In the lab, Ba2N (R-3m) shows a = 4.029, c = 22.425 Å (293 K, diffraction). Within PBE, Ba2N (R-3m) is found to have a theoretical density of 4.473 g/cm³, a mean distance to the closest neighbouring atom of 2.771 Å, a cell parameter a of 4.039 Å, a unit-cell parameter c of 22.76 Å and a mean bond length between the Ba site and its 3 nearest neighbours of 2.771 Å.
Within r2SCAN, trigonal MoS3SeTi (P3m1) (remark: doubtful: it includes the strain energy of another functional's geometry) is found to have a formation energy per atom of -1.08 eV per atom.
Co4Hf4Si7 (I4/mmm) (-1% biaxial strain in the (001) plane) was studied in PET-MAD-S 1.6 (machine-learned potential), where its strain energy equals 3.461 meV/atom and its average in-plane stress (tensile positive) equals -4.140 GPa.
L10 PdNi (P4/mmm) was studied in PBEsol (remark: without LO-TO splitting), where its highest optical phonon frequency at Γ equals 256 cm^-1.
Within SCAN, tetragonal gold indium hafnium oxide AuInHf2O6 (P4/mmm) (remark: doubtful) is found to have a D(E) averaged from about 0.2 eV below to about 0.2 eV above EF of 0.192 states/eV per atom.
A two-dimensional crystal of Bi2Se3 (bismuth selenide) was studied in PBE, where its E_vac − E_CBM equals 5.12 eV.
Within PBE, orthorhombic iron cobalt boride Fe3Co5B4 (Amm2) (+1% axial strain in the [010] direction) is found to have a mean atomic volume of 8.8 Å³/atom.
Experimentally, unstrained In2Ge2O7 (C2/m) has a volume of 12.54 Å³/atom (diffraction). Within PET-OMat-S (machine-learned potential), thortveitite-type indium germanate (C2/m) (+0.5% axial strain in the [001] direction) is found to have a mean atomic volume of 13.5 Å³/atom.
vacancy-ordered double perovskite potassium hexabromoplatinate(IV) was studied in revPBE, where its effective mass of electrons equals 0.66 mₑ.
monoclinic GeO8SiW2 (Pm) was studied in PBE, where its formation energy per atom equals -1.92 eV per atom.
rhombohedral Br3Cl3Cs3Lu (R3m) (1 GPa) was studied in PBE (remark: doubtful), where its hole effective mass mh* harmonically averaged over directions equals 2.442 mₑ.
hexagonal ReB2 (rhenium diboride) (P6_3/mmc) (8 GPa) was studied in PBEsol, where its mean atomic volume equals 8.6 Å³/atom.
GeSi3C4 (R3m) (at 20 GPa) was studied in PET-OMAD-S (machine-learned potential), where its mean atomic volume equals 10.0 Å³/atom.
Within PBEsol, monoclinic hafnium titanium oxide HfTi3O8 (P2) (-2% axial strain in the [001] direction) is found to have a cell parameter a of 4.682 Å, a cell length b of 5.571 Å, a unit-cell parameter c of 4.861 Å, a theoretical density of 5.895 g/cm³, a mean distance to the closest neighbouring atom of 1.885 Å and a minimum distance from O to its nearest neighbors of 1.855 Å.
trigonal AsBInN (P3m1) (constrained to the GaBNAs lattice) was studied in r²SCAN+rVV10, where its mean distance to the closest neighbouring atom equals 2.074 Å and its mean bond length between the In site and its 9 nearest neighbours equals 2.832 Å.
Within LDA, rhombohedral scandium gallium oxide ScGaO3 (R3c) is found to have a mean atomic volume of 10.4 Å³/atom.